{"formula": "trilithium nitride (Li3N)", "sg": "No. 191", "expt.": "band gap = 2.2 eV (300 K)", "xc": "DFT (r2SCAN)", "calculated band gap Eg [eV]": 1.48}
{"formula": "Hf2ZrN2", "sg": "No. 160", "xc": "DFT (PBEsol)", "near-Fermi-level density of states (DOS, window half-width ≈ 0.2 eV) [states/eV per atom]": 0.439}
{"formula": "Zn4C", "sg": "No. 221", "xc": "vdW-DF2", "calculated band gap Eg [eV]": 0.00}
{"formula": "hexalithium uranate (Li6UO6)", "sg": "No. 166", "case": "(0001)-plane biaxial strain: +3%", "xc": "DFT (PBEsol)", "ε(0)": 7.4}
{"formula": "CrCo", "sg": "No. 62", "xc": "PET-MAD-S 1.6 (machine-learned potential)", "atomic volume [Å³/atom]": 10.6}
{"formula": "V2CrRuN4", "sg": "No. 156", "xc": "DFT (r2SCAN)", "calculated band gap Eg [eV]": 0.00}
{"formula": "CrCo3", "sg": "I4/mmm", "xc": "SevenNet-0 (machine-learned potential)", "Hill-averaged shear modulus GH [GPa]": 53.42, "VRH Young's modulus [GPa]": 145.5, "C11 [GPa]": 198.1, "C12 [GPa]": 153.9, "C13 [GPa]": 166.6, "C33 [GPa]": 224.8}
{"formula": "MnCo2Al", "sg": "No. 225", "expt.": "saturation moment per atom = 0.99 μB (polycrystal, 5 K, SQUID magnetometry)", "xc": "hybrid DFT (HSE06)", "total magnetic moment per atom [μB per atom]": 1.82}
{"formula": "C12H10Cl2HgN2O4", "sg": "P-1", "case": "-3% biaxial strain in the (001) plane", "xc": "HSE06+D3", "electron effective mass m* [m0]": 4.45}
{"formula": "AgNa2Cl3", "sg": "P-3m1", "xc": "DFT (PBEsol)", "electron effective mass m* [m0]": 0.37}
{"formula": "HfVPtS6", "sg": "No. 8", "xc": "r²SCAN+rVV10", "average nearest-neighbor distance at the 6-coordinate V site [Å]": 2.393}
{"formula": "Y3Li4Ge4", "sg": "No. 71", "xc": "DFT (r2SCAN)", "K0 [GPa]": 65}
{"formula": "β2-Na2UF6", "xc": "hybrid DFT (HSE06)", "maximum local spin moment [μ_B]": 1.687}
{"formula": "barium aluminum oxide (BaAl2O4)", "sg": "No. 182", "case": "-1.2% uniaxial strain parallel to [0001]", "xc": "DFT (r2SCAN)", "electron effective mass m* [m0]": 0.46}
{"formula": "ordered InTeCl0.5Br0.5", "sg": "No. 8", "xc": "r²SCAN+D3(BJ)", "enthalpy of formation [eV/atom]": -0.80}
{"formula": "Li2ZnSiS4", "sg": "No. 82", "xc": "PET-MAD-S 1.6 (machine-learned potential)", "C44 [GPa]": 34.28, "Poisson's ratio νH in the Hill approximation": 0.292, "longitudinal wave velocity of the polycrystalline aggregate [km/s]": 5.526, "vt (polycrystal) [km/s]": 2.997, "θD from elastic constants [K]": 370.9}